DFT results

Zr(SCN)2S in P-1, No. 2 by r2SCAN+rVV10 → E_f -0.39 eV/atom
PdTe2 in P-3m1 by r2SCAN+rVV10 → exfoliation energy normalised by in-plane area 39.0 meV/Å^2
NaAg2Sb in Cmcm, No. 63 by r2SCAN → total magnetic moment per atom 0.00 μB/atom
PtPb4 in P4/nbm by r2SCAN+rVV10 → E_f -0.16 eV/atom
Nb2Te in P4/mmm, No. 123 by r2SCAN+D4 → current spin polarisation (positive for majority spin) 0.0 %, rms Fermi velocity 3.58 10⁵ m/s, lowest plasma frequency ω_p along any direction 0.78 eV, ħω_p (largest principal component) 4.29 eV, ρ_0λ 16.7 10⁻¹⁶ Ω m², resistivity times electron mean free path along the axis where the product is smallest 11.4 10⁻¹⁶ Ω m²
half-Heusler ErAuSn in F-43m, No. 216 by r2SCAN (remark: 4f moments left out) → total magnetic moment per atom 0.00 μB/atom
NaTe in Cmcm, No. 63 by HSE06 → theoretical band gap 1.83 eV
InTeI in P3m1 by r2SCAN+rVV10 → E_f -0.51 eV/atom
YHfSi in P4/nmm, No. 129 by r2SCAN (remark: the magnetic order is undecided) → total magnetic moment per atom 0.01 μB/atom
KCaRhH6 in F-43m, No. 216 by LDA → calculated density 3.16 g/cm3
Ti2O in R-3m, No. 166 by r2SCAN → calculated density 5.11 g/cm3, DOS at the Fermi level 0.453 per eV per atom; vs experimental value: Ti2O (hexagonal, P-3m1): density 5 g/cm³ (X-ray density)
macedonite (PbTiO3) by G0W0 with spin-orbit coupling → theoretical band gap 3.31 eV
Hf5Al3 in I4/mcm, No. 140 by PBEsol → average volume per atom 19.4 Å³ per atom
NiSnTe in F-43m, No. 216 by PBEsol → E_f -0.10 eV/atom
Tl2PtBr4 in I4/mmm, No. 139 by r2SCAN → main component V_zz of the bromine EFG tensor 36.90 10²¹ V/m², EFG asymmetry parameter η at Br 0.11, ⁷⁹Br NQR frequency 138.0 MHz, quadrupole coupling constant (QCC) of bromine-79 275.4 MHz
LiBeP in P6_3mc, No. 186 by r2SCAN+rVV10 → E_f -0.62 eV/atom
RbBe2F5 in P31m, No. 157 by r2SCAN → total magnetic moment per atom 0.00 μB/atom
Ra2AuPb in Fm-3m, No. 225 by r2SCAN → calculated density 9.06 g/cm3, E_compound − E_competing phases 99 meV/atom, cohesive energy per atom 2.88 eV/atom, DOS at the Fermi level 0.52 per eV per atom
ScCuBe2 in Cmcm, No. 63 by r2SCAN → average volume per atom 12.8 Å³ per atom
MgF in P4/nmm, No. 129 by phonons alone in r2SCAN, at 300 K → mean free path of conduction electrons at 300 K with the r2SCAN meta-GGA 15.0 nm
Na2Bi5 in P4/mbm, No. 127 by r2SCAN+rVV10, from the Fermi surface → mean intraband plasma frequency 7.35 eV
NaAgTa2O6 in R3, No. 146, gap: HSE06, wavelength: 1310, thickness: 500 by an independent-particle absorption spectrum (r2SCAN, shifted to HSE06's gap) → Abbe no. 22.7
CsTlWO4 in C2/c, No. 15 by r2SCAN → average volume per atom 22.8 Å³ per atom
half-Heusler LuNiBi by r2SCAN → total magnetic moment per atom 0.00 μB/atom
LiBiSe2 in R-3m, No. 166 by r2SCAN+rVV10 → lowest optical phonon frequency 58 1/cm, highest Γ-point phonon frequency including LO–TO splitting 300 1/cm
Pt3V2Se8 in Pbam, No. 55 by r2SCAN → calculated density 7.66 g/cm3, E_compound − E_competing phases 56 meV/atom, cohesive energy per atom 4.19 eV/atom
RhTe2 in Fm-3m, No. 225 by r2SCAN → total magnetic moment per atom 0.00 μB/atom
BaSbO3 in Fm-3m by HSE06 → theoretical band gap 1.47 eV; vs experimental value: smallest direct gap 2.54 eV (breathing-distorted cubic perovskite, powder, 300 K, diffuse reflectance spectroscopy)
SrMgHF3 in Cmc2_1, No. 36 by r2SCAN → E_f -3.12 eV/atom
CaGe2S2 in P-3m1, No. 164 by r2SCAN → E_f -1.09 eV/atom
Ra2IF3 in P-3m1 by HSE06 → theoretical band gap 5.55 eV
elpasolite Na2LiAlH6 by r2SCAN+rVV10 → calculated density 1.49 g/cm3, E_compound − E_competing phases -11 meV/atom, cohesive energy per atom 2.48 eV/atom; vs experimental value: density 1.405 g/cm³